Computed values

At the PBEsol level, intermetallic Ag5CuSn2 [Pm, monoclinic] shows a heat of formation of -0.02 eV atom⁻¹.
At the MACE-MPA-0 (machine-learned potential) level, Na5InSe4 (sodium indium selenide) [P21/m, monoclinic] shows a heat of formation of -1.00 eV atom⁻¹.
According to LDA, BaGa2InNaP4 [P-42m, tetragonal] (remark: doubtful: it includes the strain energy of another functional's geometry) has a heat of formation of -0.12 eV atom⁻¹.
According to rev-vdW-DF2, ordered NbW0.5Mo0.5S4 [Pmm2, orthorhombic] has a heat of formation of -1.10 eV atom⁻¹.
According to PET-OMAD-S+D3(BJ) (machine-learned potential), rock salt BrNa [Fm-3m, cubic] has a heat of formation of -1.80 eV atom⁻¹. In the lab, it shows a formation enthalpy of -361 kJ/mol (compiled standard enthalpy).
According to LDA, a 2D form of GePbTe2Tl2 [R3m, rhombohedral] (layer number N = 1) has a heat of formation of 0.07 eV atom⁻¹.
At the PBEsol level, intermetallic Fe2PtNi [Pmmm, orthorhombic] shows a heat of formation of -0.12 eV atom⁻¹.
At the PBEsol+D3 level, AlAs2Ga2P [Imm2, orthorhombic] shows a heat of formation of -0.38 eV atom⁻¹.
According to r²SCAN, ScCd3 [P63/mmc] has a heat of formation of -0.25 eV atom⁻¹.
According to MACE-MPA-0+D3(BJ) (machine-learned potential), ordered Mg0.5Cd0.25Zn0.25O [P3m1, trigonal] has a heat of formation of -2.08 eV atom⁻¹.
At the optB88-vdW level, ε-Ag3Sn [Pmmn, orthorhombic] shows a heat of formation of 0.01 eV atom⁻¹. Measurements on it find a formation enthalpy of -16.8 kJ/mol (298 K).
At the PET-OMat-S (machine-learned potential) level, a 2D form of Br2CoCrS2 shows a heat of formation of -0.63 eV atom⁻¹.